Calculated properties

PET-OMAD-S (machine-learned potential) run on SrBiAsS₆ (space group No. 149) finished: elastic Debye temperature θD = 214.0 K
PBEsol run on YNi4Cu8 (space group C2/m), neutral H interstitial, 26-atom cell, from the pure elements finished: formation energy = 0.0 eV
HSE06 run on nickel silver silicide (Ni₂AgSi) (space group No. 123), (110) face, 5.8 Å film (remark: doubtful: it includes the strain energy of another functional's geometry) finished: E_surf = 1.3 J m-2
GAM run on MgZn2-type ScTc₂ (10-10), 4.5 Å film finished: calculated electronic band gap = 0.0 eV; vs experiment: bulk ScTc2 (P63/mmc): band gap 0 eV (a metal, no gap)
SevenNet-l3i5 (machine-learned potential) run on Mg-Au-Sn compound Mg₄AuSn (space group No. 166), Auᵢ× center, 24-atom cell, from the pure elements finished: formation energy = -0.7 eV
PET-OMat-S (machine-learned potential) run on Pt-Pd-Sn compound PtPd₉Sn₂ (space group No. 123), Cd(Sn) center, 1 in 4 finished: energy of substitution = 0.9 eV
GW (G₀W₀@r²SCAN) run on strontium lanthanum copper sulfide (SrLaCuS₃) (space group No. 63) finished: onset energy of strong light absorption (abs. coeff. 10/μm) = 3.562 eV, reflectivity at 589 nm = 19.83 %, refractive index at 589 nm = 2.605, extinction coefficient k at 589 nm = 0.000, refractive index at 193 nm = 2.634, extinction coefficient k at 193 nm = 1.325
PBEsol run on LaScMn₆Rh₆P₈ (space group No. 187) finished: cell volume per atom = 13 Å^3/atom
HSE06 run on RbLuO2 (space group P63/mmc), (11-20) surface, 5.1 Å film finished: calculated electronic band gap = 2.5 eV
PBEsol run on ZrAuGa (space group Pnma), (110) surface, 6.9 Å film finished: DOS within ~0.2 eV of EF = 0.642 states/eV per atom
HSE06 run on Ti-Bi compound TiBi₂ (space group No. 70), (100) face, 5.7 Å film (remark: doubtful: it includes the strain energy of another functional's geometry) finished: E_surf = 0.6 J m-2
HSE06 run on In-Al compound InAl₅ (space group No. 123), (110) face, 6.3 Å film finished: calculated electronic band gap = 0.0 eV
TM run on Pt-Au compound PtAu₃ (space group No. 47), (110) face, 4.6 Å film finished: WF = 5.5 eV
r2SCAN run on niobium vanadium phosphide (NbVP) (space group No. 157), W(V) center, 1 in 9 finished: energy of substitution = 1.1 eV
HSE06 run on Au-Cu compound Au₆Cu (space group No. 123), Cᵢ× center, 28-atom cell finished: DOS within ~0.4 eV of EF = 0.234 states/eV per atom
r2SCAN run on manganese mercury selenide (MnHgSe₂) (space group No. 166), (11-20) face, 10.0 Å film finished: DOS within ~0.2 eV of EF = 0.241 states/eV per atom, spin polarisation near the Fermi level = 77.30 %, largest local magnetic moment (spin contribution) = 3.698 μ_B
EAM (force field) run on Ta-W compound Ta₈W (space group No. 139) finished: G_VRH = 73.67 GPa, Hill Young's modulus EH = 197.0 GPa, elastic stiffness c11 = 277.4 GPa, elastic stiffness c12 = 166.1 GPa, elastic stiffness c13 = 165.1 GPa, elastic stiffness c33 = 268.4 GPa
r²SCAN+SOC run on Ti5Ta5Si6 (space group Amm2), neutral Ti vacancy (8-fold site), 32-atom cell finished: DOS within ~0.4 eV of EF = 0.656 states/eV per atom
r2SCAN run on Ga2AsBi (space group I-42d), (110) surface, 10.6 Å film finished: electron affinity χ = 4.0 eV
r2SCAN run on Rh-Ni-Al compound Rh₂Ni₅Al₇ (space group No. 10), V(Al)× center (site 2 of 4), 28-atom cell, from the pure elements finished: formation energy = 2.7 eV
r²SCAN+rVV10 run on Pd5ZnP (space group P4/mmm), neutral Pd interstitial, 28-atom cell, from the pure elements finished: formation energy = 2.1 eV
LDA run on Ti-Ta-Ru compound TiTaRu₂ (space group No. 65), Hf(Ti) center (site 2 of 2), 1 in 6 (remark: doubtful: it includes the strain energy of another functional's geometry) finished: energy of substitution = 0.1 eV
r2SCAN run on La₃Te₂S (space group No. 164), V(La)× center (next to 6 Te), 24-atom cell finished: mean outward NN displacement Δr around the defect = -0.054 angstrom, largest displacement of a host atom = 0.054 angstrom
HISS run on InGa₂AsSb₂ (010) (space group No. 44), 12.9 Å film finished: electron affinity χ = 3.9 eV
PBEsol run on Rh-Pd-Zn-Al compound RhPdZnAl (space group No. 99), (110) face, 6.4 Å film finished: E_surf = 1.8 J m-2
HSE12s run on platinum cobalt germanide (PtCoGe) (space group No. 156), (11-20) face, 6.1 Å film (remark: doubtful) finished: WF = 4.8 eV
PBEsol run on vanadium molybdenum germanide (V₂MoGe₆) (space group No. 21), (001) face, 6.6 Å film finished: net spin moment = 0.4 μB/atom
LDA run on cesium lanthanum iodide (Cs₃LaI₆) (space group No. 84), Br(I) center (5-fold site), 1 in 24 (remark: doubtful: it includes the strain energy of another functional's geometry) finished: energy of substitution = -0.5 eV
WC run on Ti-Al-Cu compound TiAl₂Cu₂ (space group No. 166) (remark: doubtful: it includes the strain energy of another functional's geometry) finished: ΔEf = -0.2 eV atom⁻¹
r²SCAN+SOC run on Rb2KPdF6 (space group I4/m), neutral F interstitial, 30-atom cell finished: DOS within ~0.4 eV of EF = 0.355 states/eV per atom
HSE06 run on thortveitite (Sc₂Si₂O₇), vanadium on the Si site, 1 in 8 finished: calculated largest gap near EF = 3.055 eV, calculated E_gap (HOMO-LUMO) = 3.055 eV, net spin magnetisation per cell = 1 μ_B, largest local magnetic moment (spin contribution) = 0.788 μ_B
r2SCAN run on L21 ZrNi₂In (110), 8.8 Å film finished: nearest-neighbor distance averaged over all atoms = 2.595 angstrom, slab thickness between the outermost nuclei = 6.866 angstrom, shortest nearest-neighbor distance = 2.548 angstrom